Calculated properties

crystal & symmetry & system & observed & theory & remark & result \\
\hline
ZrScAg8 & P4/m & - & - & r2SCAN+SOC & - & energy of formation -0.12 eV/atom \\
ordered Hg$_{0.6}$Cd$_{0.4}$Se & R3m, rhombohedral & - & - & DFT-PBEsol & - & volume 28.6 Å³/atom \\
NbPdSi (niobium palladium silicide) & I4mm, tetragonal & - & - & DFT-PBEsol & - & elastic Debye temperature 362.8 K \\
V4GaGe & P4/mmm & -2% biaxial strain in the (001) plane & - & DFT-HSE06 & - & density of states within about 0.2 eV of the Fermi level 0.402 states/eV per atom; energy relative to the unstrained cell 12.47 meV/atom; mean in-plane stress, positive in tension -7.404 GPa \\
monoclinic BiAlTi$_{4}$ & #12 & - & - & DFT-PBEsol & - & density of states within about 0.4 eV of the Fermi level 0.910 states/eV per atom; highest zone-centre vibration of the computed cell 309.3 cm⁻¹ \\
CaZrB$_4$ (calcium zirconium boride) & P6/mmm, hexagonal & - & - & DFT-PBEsol & - & density of states within about 0.2 eV of the Fermi level 0.281 states/eV per atom; shear modulus (Hill average) 163.7 GPa; Young's modulus (Hill average) 374.0 GPa; elastic constant C11 442.4 GPa; elastic constant C12 47.84 GPa; elastic constant C13 63.66 GPa \\
Ca-Zr-Pt-Sn compound CaZrPt$_2$Sn & I$\bar{4}$m2, tetragonal & - & - & DFT-r2SCAN & without LO-TO splitting & top optical phonon 215 cm-1 \\
S4 Se2 Sn2 Zr1 & Cm, monoclinic & -0.75% biaxial strain in the (010) plane & - & PET-OMat-S+D3(BJ) (machine-learned potential) & without LO-TO splitting & top optical phonon 322 cm-1 \\
GaAs (gallium arsenide) & P4$_2$/mnm, tetragonal & +3.6% biaxial strain in the (001) plane, other dimensions held & unstrained GaAs (F-43m): band gap 1.4 eV (300 K) & GW (G₀W₀@HSE06) & - & computed smallest direct gap 1.030 eV \\
NiCuTe (nickel copper telluride) & F$\bar{4}$3m, cubic & - & - & DFT-r2SCAN & - & volume 16.5 Å³/atom \\
Cd3 Mg2 S1 Te4 & Imm2, orthorhombic & - & - & DFT-HSE06 & doubtful: it includes the strain energy of another functional's geometry & energy of formation -0.79 eV/atom \\
Hf-Ti-Nb-Ga compound HfTiNbGa & Cmm2, orthorhombic & - & - & DFT-r2SCAN & - & lattice constant a 4.756 Å; lattice constant b 4.761 Å; lattice constant c 6.319 Å; density 9.029 g/cm³; mean distance to the nearest neighbour 2.822 Å; mean distance from Hf to its 14 nearest neighbours 3.080 Å \\
ordered Rb$_{1.25}$Na$_{0.75}$S & Pm, monoclinic & - & - & r2SCAN+D3(BJ) & - & computed band gap 2.22 eV \\
KSbS2 & C2/c & +1.5% uniaxial strain along [010], other dimensions held & unstrained KSbS2 (C2/c): band gap 1.67 eV (polycrystal, 300 K, database entry flagged as not calculated) & B1WC & - & computed smallest direct gap 2.503 eV \\
Mg-Pd-Al compound Mg$_2$Pd$_2$Al & Immm, orthorhombic & +1% uniaxial strain along [001] & - & TASK & - & density of states within about 0.2 eV of the Fermi level 0.338 states/eV per atom \\
Mg$_2$HgZnTe$_4$ (magnesium mercury zinc telluride) & P3m1, trigonal & - & - & DFT-r2SCAN & - & hole mass (harmonic mean over directions) 0.252 m_e \\